Within PET-OMat-S (machine-learned potential), ReCoGe (#194) (remark: without LO-TO splitting) is found to have an ω_max(Γ) of 262 cm-1.
Within DFT-LDA, GeSeS (#10) (on the lattice of SiSeS) (remark: without LO-TO splitting) is found to have an ω_max(Γ) of 366 cm-1.
Cd2Zn3S3Se2 (Imm2) was studied in r2SCAN+D3(BJ)-ATM (remark: without LO-TO splitting), where its ω_max(Γ) equals 313 cm-1.
Within r2SCAN meta-GGA, Sr4AsP (Cmcm) (remark: without LO-TO splitting) is found to have an ω_max(Γ) of 220 cm-1.
Within HSE06+D3(BJ), plumbic chloride (PbCl4) (#15) (at 1.5 GPa) (remark: without LO-TO splitting) is found to have an ω_max(Γ) of 359 cm-1.
Within DFT (PBEsol), RbAuSeS2 (#15) (remark: without LO-TO splitting) is found to have an ω_max(Γ) of 354 cm-1.
CsPbGaCl6 (#149) was studied in r2SCAN meta-GGA (remark: without LO-TO splitting), where its ω_max(Γ) equals 273 cm-1.
Within DFT (PBEsol), monoclinic HfO2 (P21/c) (at 6 GPa) (remark: without LO-TO splitting) is found to have an ω_max(Γ) of 779 cm-1. In the lab, HfO2 (P21/c) at ambient pressure shows a highest zone-centre phonon of 773 cm⁻¹ (Raman scattering).
ordered Ga0.25Al0.75As0.25Sb0.75 (#160) (+1.5% uniaxial strain along [1-100]) was studied in DFT (PBEsol) (remark: without LO-TO splitting), where its ω_max(Γ) equals 348 cm-1.
hafnium nitride iodide (HfNI) (#129) was studied in HSE06+D3(BJ) (remark: without LO-TO splitting), where its ω_max(Γ) equals 723 cm-1.
Within vdW-DF3-opt1, LiBiCl6 (#149) (remark: without LO-TO splitting) is found to have an ω_max(Γ) of 254 cm-1.
Within HSE06 hybrid DFT, Cu3Ir (I4/mmm) (remark: without LO-TO splitting) is found to have an ω_max(Γ) of 231 cm-1.